Calculated properties

Compound, Space group, Case, Functional, Theoretical band gap [eV], expt.
GaAlN₂, "Cm, No. 8", "Cm ordering, 50% unlike pairs", r²SCAN, 3.48, -
BaSrHfSnO₆, "F4̄3m, No. 216", "uniaxial strain ∥ [110]: +1.5%, transverse dimensions constant", PBEsol, 3.85, -
LaNiHgSi, "Cmmm, No. 65", -, PW91, 0.00, -
alpha-quartz silica, -, -, r²SCAN, 6.55, "band gap = 9.0 eV (quartz, approximate)"
germanium disulfide-II, -, -, RPBE+D3, 2.39, GeS2 (amorphous): optical gap = 3.07 eV
SrPbZr₂O₆, "Pmm2, No. 25", -, PBEsol+U, 3.22, -
Ge₃Si₃N₈, "C2, No. 5", "uniaxial strain ∥ [001]: -4.5%, transverse dimensions constant", HSE06@PBE, 4.61, -
C₃Si, "P4̄m2, No. 115", under biaxial strain of -1% in the (001) plane, GW (G0W0@PBE), 1.94, -
Al4Sb3P, Amm2, Ima2 order, PBEsol, 0.31, -
Mg₄TiSiO₈, "F4̄3m, No. 216", -, PBE0+D3(BJ)-ATM, 7.31, -
ZrTaTi₂Si₄, "Cmmm, No. 65", +0.5% [100] uniaxial strain, PBEsol, 0.00, -
InGa₃Al₂P₂As₄, "P1, No. 1", +1% [100] uniaxial strain, PBEsol, 0.95, -
Ta₂SbAsO₁₀, "Pm, No. 6", P = 10 GPa, r²SCAN, 0.47, -
CuAu-ordered Ga₂PAs, -, -, HSE06@PBE, 1.59, "GaP0.5As0.5 (alloy, F-43m): band gap = 2.05 eV"
In4GaAlN6, P3m1, -, PBE0, 1.79, -
MgZn₂O₃, "P3m1, No. 156", P = 2 GPa, rev-vdW-DF2, 1.26, "MgZn2O3 (alloy, P63mc): band gap = 3.99 eV (film, optical transmission)"
CdSnS₂, "P6̄m2, No. 187", -, B3LYP, 1.39, -
Sc₂O₂Te, "I4/mmm, No. 139", +2% [001] uniaxial strain, HSE06, 0.56, -
BaZnSe₂, "P3m1, No. 156", -, HSE06@PBE, 1.33, -
ZrSnO₄, "C2, No. 5", -, LAK, 3.28, -
cubic calcium hafnate, -, -, LDA, 3.54, -
Pb₃N₂P₂, "Pm, No. 6", -, r²SCAN, 0.00, -
CaPd₂As₂, "I4/mmm, No. 139", same cell size and shape as BaPd₂As₂, r²SCAN, 0.00, "unstrained CaPd2As2 (ThCr2Si2 type, collapsed tetragonal, I4/mmm): band gap = 0 eV (a metal, no gap)"
Sb2Te3, Pnma, -, optB88-vdW, 0.34, "Sb2Te3 (tetradymite, R-3m): band gap = 0.3 eV (298 K)"
HfTi₃N₄, "P6̄m2, No. 187", -, PBEsol, 0.00, -
WTe₂ (tungsten ditelluride), -, atomically thin sheet, SCAN, 1.22, -
TaSTe, "P6̄m2, No. 187", same cell size and shape as ReSTe, LDA, 0.00, -
Janus SnSSe, -, -, HSEsol, 1.40, "SnSSe (alloy, P-3m1): band gap = 1.59 eV (nanostructure, diffuse reflectance)"
HfZr₂TiO₈, "C222, No. 21", -1.6% [001] uniaxial strain, PBEsol0, 5.35, -
FePtNi₂, "P6̄m2, No. 187", +2.4% [11̄00] uniaxial strain, PBE, 0.00, -
Ni4SiGe3, Pm, +2.4% shear strain between [001] and [010], optB88-vdW, 0.00, -
KNaCr₂Se₄, "C2/m, No. 12", "AFM, alternating (001) planes", HSEsol, 1.65, -